First-principles data

With HISS, we obtain for orthorhombic RuIr3 in Fmmm, No. 69 an average volume per atom of 14 Å³ per atom.
Calculations on Ti5Ru in Cmmm with HSE yield an average volume per atom of 16 Å³ per atom.
Calculations on orthorhombic Nb2PdSi2 in Immm, No. 71 (uniaxially strained by -0.75% along [100]) with PET-OMat-S (machine-learned potential) yield an average volume per atom of 15 Å³ per atom.
Calculations on tetragonal aluminum monoxycarbide (Al2CO) in I-42d, No. 122 (uniaxially strained by -2% along [100]) with r²SCAN yield an average volume per atom of 11 Å³ per atom.
With r2SCAN+rVV10, we obtain for trigonal Ni9GaGe2 in P-3m1, No. 164 an average volume per atom of 11 Å³ per atom.
With HSE, we obtain for Si6CSn5 in C2 an average volume per atom of 23 Å³ per atom.
Calculations on orthorhombic Al3InP3As in Pmm2, No. 25 with optB88-vdW yield an average volume per atom of 23 Å³ per atom.
Calculations on rhombohedral Ba2IrCu in R3m, No. 160 ((0001) biaxial strain, ε = -1.5%) with r²SCAN yield an average volume per atom of 35 Å³ per atom.
With vdW-DF2, we obtain for rhombohedral Hg6ZnS2Se5 in R3m, No. 160 an average volume per atom of 32 Å³ per atom.
Calculations on Sc2HfTe4 in Cmmm with PET-OMat-S (machine-learned potential) yield an average volume per atom of 28 Å³ per atom.
Calculations on tetragonal SrTiSb in I4/mmm, No. 139 ((110) biaxial strain, ε = +0.5%) with MACE-MPA-0 (machine-learned potential) yield an average volume per atom of 28 Å³ per atom.
With GGA-PBEsol, we obtain for tetragonal Y3CuNi2 in P4/mmm, No. 123 an average volume per atom of 19 Å³ per atom.
Calculations on MoB-type tungsten monoboride with MACE-MPA-0 (machine-learned potential) yield an average volume per atom of 10 Å³ per atom. Measurements on it find a volume of 10.27 Å³/atom (diffraction).
With r²SCAN, we obtain for galena (lead sulfide) an average volume per atom of 27 Å³ per atom. When it is measured, the volume is 25.86 Å³/atom (120 K, diffraction).
With WC, we obtain for cubic Cs2KCuF6 in Fm-3m, No. 225 ((111) biaxial strain, ε = -0.8%) an average volume per atom of 17 Å³ per atom.
Calculations on orthorhombic Mg2ZnO3 in Immm, No. 71 (uniaxially strained by +0.8% along [001]) with GGA-PBEsol yield an average volume per atom of 10 Å³ per atom.
Calculations on tetragonal Ga2SbSe in P4/mmm, No. 123 with r²SCAN yield an average volume per atom of 22 Å³ per atom.
With PET-MAD-S 1.6 (machine-learned potential), we obtain for monoclinic Ta3NbPd8 in C2/m, No. 12 an average volume per atom of 16 Å³ per atom.
Calculations on monoclinic Ag2CdSnSe4 in Pm, No. 6 with PET-OMAD-S (machine-learned potential) yield an average volume per atom of 27 Å³ per atom.
Calculations on tetragonal SrCu2SiS4 in I-42m, No. 121 ((001) biaxial strain, ε = +1.2%) with HISS yield an average volume per atom of 20 Å³ per atom.
With SCAN+rVV10, we obtain for rhombohedral boron monoselenide (BSe) in R3m, No. 160 an average volume per atom of 16 Å³ per atom.
With HSEsol, we obtain for orthorhombic TiNbRu3Ga in Amm2, No. 38 (uniaxially strained by +3% along [001]) an average volume per atom of 14 Å³ per atom.
With r2SCAN+D3(BJ), we obtain for monoclinic HfSnZrSe5Te in Cm, No. 8 an average volume per atom of 27 Å³ per atom.
With HSE, we obtain for trigonal Lu2O2Te in P-3m1, No. 164 an average volume per atom of 18 Å³ per atom.
Calculations on hexagonal CoSn in P6_3/mmc, No. 194 with r²SCAN yield an average volume per atom of 17 Å³ per atom.
Calculations on Ca2PdNiZn in Imm2 with GGA-PBEsol yield an average volume per atom of 20 Å³ per atom.
Calculations on AlPS4 in I-4 with rSCAN yield an average volume per atom of 23 Å³ per atom. When AlPS4 (P222) is measured, the volume is 23.99 Å³/atom (diffraction).
Calculations on cubic BeCuP in F-43m, No. 216 with GGA-PBEsol yield an average volume per atom of 12 Å³ per atom.
With rev-vdW-DF2, we obtain for tetragonal MgCoGe in P4/nmm, No. 129 an average volume per atom of 15 Å³ per atom.
Calculations on MgMnC2O6 in R-3 (-0.5% biaxial strain in the (10-10) plane) with GGA-PBEsol yield an average volume per atom of 10 Å³ per atom.
With rSCAN, we obtain for cubic CuAl in Pm-3m, No. 221 ((001) biaxial strain, ε = +2.4%) an average volume per atom of 13 Å³ per atom. When unstrained CuAl (C2/m) is measured, the volume is 14.03 Å³/atom (diffraction).
With r2SCAN+D3(BJ)-ATM, we obtain for monoclinic zinc molybdate an average volume per atom of 11 Å³ per atom. In the lab, ZnMoO4 (P-1) shows a volume of 14.27 Å³/atom (diffraction).